Simulation summary

crystal  symmetry  system  functional  remark  result  experimental value
SrTa2O6  P4/mmm  -  GAM  -  atomic volume 14.0 A^3/atom  SrTa2O6 (Pnma): volume 13.12 Å³/atom (diffraction)
Pt5 Rh1  Cmmm  -3% biaxial strain in the (010) plane  DFT-r2SCAN  -  DOS within ~0.2 eV of E<sub>F</sub> 1.729 states/eV per atom; total energy per atom referenced to zero strain 28.20 meV/atom; direction-averaged in-plane stress σ<sub>ip</sub> (positive for tension) -10.79 GPa  -
Ag1 S1 Se1 Y1  Cmm2  -  DFT-PBEsol  without LO-TO splitting  highest phonon wavenumber at q = 0 (without LO–TO splitting) 298 cm^-1  -
Cu1 Li1 Ti4  Cmmm  on the lattice of Zr4LiCu  SCAN+rVV10  -  DOS within ~0.2 eV of E<sub>F</sub> 0.867 states/eV per atom  -
Br1 Cl2 Cs2 Cu2 I1  Amm2  +4.5% uniaxial strain along [001], other dimensions held  DFT-PBEsol  -  total energy per atom referenced to zero strain 4.548 meV/atom; uniaxial stress (tension positive) 0.953 GPa  -
ruthenium metal (Ru)  Im-3m  -  PET-OMAD-S (machine-learned potential)  -  atomic volume 13.7 A^3/atom  Ru (P63/mmc): volume 13.57 Å³/atom (diffraction)
Li1 Se2 Y1  P-3m1  -  DFT-PBEsol  -  compression modulus 43 GPa  -
Bi1 K3 O9 Ta2  P-3m1  +0.75% biaxial strain in the (0001) plane  HISS  -  atomic volume 13.0 A^3/atom  -